Calculated properties

- GaGeNi2 in P63/mmc, No. 194: HISS D(E) averaged from about 0.2 eV below to about 0.2 eV above EF 0.218 states/eV per atom
- ordered ScTe0.5S0.5 in R3m, No. 160, under biaxial strain of -1% in the (11-20) plane: DFT (r2SCAN) (remark: without LO-TO splitting) ω_max(Γ) 344 cm^-1
- Au2Mo3 in I4/mmm, No. 139, constrained to the Ta3Au2 lattice: DFT-PBEsol D(E) averaged from about 0.2 eV below to about 0.2 eV above EF 0.776 states/eV per atom
- Ga3GdO6 in R3, No. 146, -2.4% uniaxial strain parallel to [0001]: LDA+U total magnetic moment per atom 0.70 μB/atom
- GeSi4Sn in P3m1, No. 156: optB88-vdW (remark: doubtful: the gap is so narrow that the bands may be inverted) directional harmonic mean hole mass ⟨1/mh*⟩⁻¹ 0.154 m_e
- K2O4PbZn in P2/m, No. 10: hybrid DFT (HSE06) calculated energy gap 2.69 eV
- AsSnTe2Zr2 in P-4m2, No. 115: HSE06+D3(BJ) formation enthalpy -1.00 eV atom⁻¹
- AlMnNiW in F-43m, No. 216: hybrid DFT (HSE06) D(E) averaged from about 0.2 eV below to about 0.2 eV above EF 0.628 states/eV per atom, average band velocity magnitude at EF 4.185 10⁵ m/s, arithmetic mean of the Voigt and Reuss shear moduli 55.82 GPa, E_Hill 155.5 GPa, elastic stiffness coefficient c11 255.8 GPa, elastic stiffness coefficient c12 235.1 GPa
- AuNi2Zn in I-4m2, No. 119: r2SCAN+rVV10 calculated energy gap 0.00 eV
- chalcopyrite CuInS2, under biaxial strain of -3% in the (100) plane: DFT-PBEsol calculated energy gap 0.00 eV; vs measured: unstrained CuInS2 (I-42d): band gap 1.39 eV (powder, diffuse reflectance)
- Rh2PtCoAl4 in R-3m: hybrid DFT (HSE06) elastic stiffness coefficient c13 113.3 GPa, elastic stiffness coefficient c33 346.4 GPa, elastic stiffness coefficient c44 92.93 GPa, maximum spin magnetic moment on a single atom 1.670 μ_B, Poisson's ratio (Voigt–Reuss–Hill average) 0.275, polycrystalline longitudinal sound velocity 6.061 km/s
- hexagonal delafossite CuO2Sc: HLE17 calculated direct gap Eg,dir 3.011 eV; vs measured: CuO2Sc (3-layer polytype, R-3m): optical gap 3.88 eV (powder, UV-vis absorption spectra)
- ordered Ga0.25Al0.75N in I-42m, No. 121: DFT-PBEsol θD from the mean sound velocity 806.1 K
- AlAs4In4P in Imm2, No. 44, +2% uniaxial strain parallel to [100]: DFT-PBEsol volume per atom 26.7 Å³ per atom
- AgCaPd in Imma, No. 74, constrained to the CaPdCu lattice: DFT (r2SCAN) intrinsic resistivity at 300 K 6.5 μΩ cm
- Al3Ta in P63/mmc, No. 194: vdW-DF3-opt2 (remark: doubtful) D(E) averaged from about 0.2 eV below to about 0.2 eV above EF 0.425 states/eV per atom